Calculated properties

| Formula | Symmetry | Case | Functional | Remark | Volume per atom [Å3/atom] | measured |
|---|---|---|---|---|---|---|
| BiSbTe2 | P3m1 | -1.2% biaxial strain in the (0001) plane | SevenNet-l3i5+D3(BJ) (machine-learned potential) | - | 32.2 | - |
| In4ZnCdO8 | No. 216 | - | PBEsol | - | 13.5 | - |
| NiAs-type AlAs | P63/mmc | - | GFN1-xTB (tight binding) | doubtful: it relaxed to a cell whose proportions differ from the given one's by over 8% | 16.7 | AlAs (F-43m): volume 22.67 Å³/atom (diffraction) |
| Ni2FeMo | No. 47 | - | PBEsol | - | 11.7 | - |
| TiZr2HfN4 | No. 12 | - | PBEsol | - | 11.1 | - |
| AgAuCu2 | No. 25 | -1% equibiaxial strain in (001) | PBEsol | - | 14.2 | - |
| ordered Sn0.25Ge1.75Pb | No. 156 | - | PET-MAD-S 1.6 (machine-learned potential) | - | 30.1 | - |
| CdPbS2 | No. 166 | - | AM05 | - | 22.7 | - |
| Al5InGa2P2As6 | Pm | - | PBEsol | - | 22.8 | - |
| Pd2Pt5Gd3As4 | No. 12 | - | PBE+U | - | 18.7 | - |
| AlEu2Si | No. 15 | - | PBE+U | - | 27.6 | - |
| Al7PtTi4 | No. 47 | - | r²SCAN | - | 15.5 | - |
| AlGaInN3 | No. 156 | +0.75% equibiaxial strain in (0001) | PBEsol | - | 12.5 | - |
| Co3Ti3Ge2Si | No. 174 | -1.5% equibiaxial strain in (10-10) | PBEsol | - | 12.9 | - |
| Fe2KSb2 | No. 139 | - | MACE-MPA-0 (machine-learned potential) | - | 22.8 | - |
| In2Ga2N3As | Pm | -1.5% uniaxial strain along [100] | PBE | - | 16.4 | - |
| Mg14SiPb | No. 38 | - | PBE | - | 22.6 | - |
| Heusler MnPd2Ge | Fm-3m | - | PBE | - | 15.0 | - |
| ordered PbS0.75Se0.25 | No. 65 | -3% equibiaxial strain in (001) | PET-OMat-S (machine-learned potential) | - | 26.8 | - |
| NiPtCoFe | No. 47 | - | PBEsol | - | 12.0 | - |
| NbNi3 | Pmmn | - | r²SCAN | - | 12.1 | volume 12.44 Å³/atom (diffraction) |
| GaAlSb2 | P3m1 | - | PBE | - | 30.0 | - |
| NaCl-type CdSe | - | - | PBE | - | 23.5 | CdSe (P63mc): volume 28.05 Å³/atom (diffraction) |
| NiAgW2 | No. 47 | - | r²SCAN | - | 14.7 | - |